Ge3S2I2 [C2/m] | r²SCAN | electron effective mass 0.20 m_e
Co2Ge [P4/nmm] | r2SCAN+rVV10 | magnetic moment 0.8 μB/atom
CsIF6 [R-3], (11-20) slab, slab thickness = 8.1 Å | HLE16 | calculated smallest direct gap 4.612 eV
ordered MoS0.5Te1.5 [P3m1] | rev-vdW-DF2 | calculated widest gap near the Fermi level 0.246 eV | calculated gap between filled and empty levels 0.246 eV
YbAu2Si2 [I4/mmm], (100) slab, slab thickness = 10.6 Å | r2SCAN+SOC (remark: doubtful: it includes the strain energy of another functional's geometry) | surface energy 1.1 J/m2
D022 NbAl3, Zr incorporated on the Al sublattice (site 1 of 2), 1-in-27 replacement | r²SCAN | substitution energy 1.0 eV
RbScS2 [R-3m] | r²SCAN | volume 24 Å³/atom [measured: volume = 23.98 Å³/atom (293 K, diffraction)]
Ga2Al3N3P2 [R3m], Ge incorporated on the Al sublattice (next to 1 N), 1-in-12 replacement | MS1 | density of states within about 0.4 eV of the Fermi level 0.090 states/eV per atom
K2MnGeF6 [R-3], (10-10) slab, slab thickness = 3.5 Å | HSE06 | calculated band gap 4.6 eV
CoVS3 [P2_1/m], neutral vanadium on the Co site, relative to the pure elements, supercell of 30 atoms | r²SCAN (remark: doubtful: it includes the strain energy of another functional's geometry) | formation energy -1.6 eV
Mg4YCu2 [R-3m] | GGA-PBEsol | bulk modulus 56 GPa
Fe8Ni [I4/mmm] | GGA-PBEsol | density of states within about 0.2 eV of the Fermi level 1.046 states/eV per atom | spin polarisation near the Fermi level -6.66 % | shear modulus (Hill average) 83.62 GPa | Young's modulus (Hill average) 218.1 GPa | elastic constant C11 258.1 GPa | elastic constant C12 143.7 GPa
ordered Sn0.25Ge0.75Se0.875Te0.125 [Pm], neutral missing Ge atom (site 6 of 6), relative to the pure elements, supercell of 32 atoms | HSE06 (remark: doubtful: it includes the strain energy of another functional's geometry) | formation energy 1.5 eV
ZrNi2 [Fd-3m] | r²SCAN | lattice constant a 6.915 Å | density 8.381 g/cm³ | mean distance to the nearest neighbour 2.586 Å | mean distance from Ni to its 6 nearest neighbours 2.445 Å [measured: a = 6.915 Å (diffraction)]
Y2Pt3PdGa2 [P3m1], neutral Ga interstitial, 32-atom cell, from the pure elements | r²SCAN | formation energy 0.1 eV
MnRuNiGa [F-43m], (110) surface, 4.1 Å film | PBEsol+DMFT | largest lasting moment of a d shell in the paramagnet 3.774 μB | largest instantaneous moment of a d shell 3.897 μB
SrSc2S3O [Cmc2_1] | GGA-PBEsol | volume 19 Å³/atom
Nb2RhS6, neutral missing S atom (site 1 of 3) in a sheet, relative to the pure elements, supercell of 45 atoms | r²SCAN | formation energy 1.9 eV
Hf2MoPd [Fm-3m] | v2-sregTM | density of states within about 0.4 eV of the Fermi level 0.502 states/eV per atom
Zr3Ir4 [R-3], Mn incorporated on the Ir sublattice (14-fold site), 1-in-16 replacement | PBEsol+SOC | density of states within about 0.4 eV of the Fermi level 0.670 states/eV per atom | net spin moment of the cell 4.576 μB | largest spin moment on one atom 3.767 μB | largest orbital moment on one atom, in size 0.040 μB
PdAl6Ge2 [P31m], neutral H interstitial defect, cell size N_atoms = 27 | optB88-vdW | density of states within about 0.4 eV of the Fermi level 0.287 states/eV per atom
VNiGa [P6_3/mmc], (11-20) slab, slab thickness = 6.2 Å | HSE06 | calculated band gap 0.0 eV
MgZnC2N4 [I212121] | r²SCAN | volume 13 Å³/atom
Y3Ru2In [P4/mmm] | GGA-PBEsol | density of states within about 0.2 eV of the Fermi level 0.525 states/eV per atom | shear modulus (Hill average) 41.22 GPa | Young's modulus (Hill average) 108.1 GPa | elastic constant C11 173.2 GPa | elastic constant C12 53.41 GPa | elastic constant C13 73.20 GPa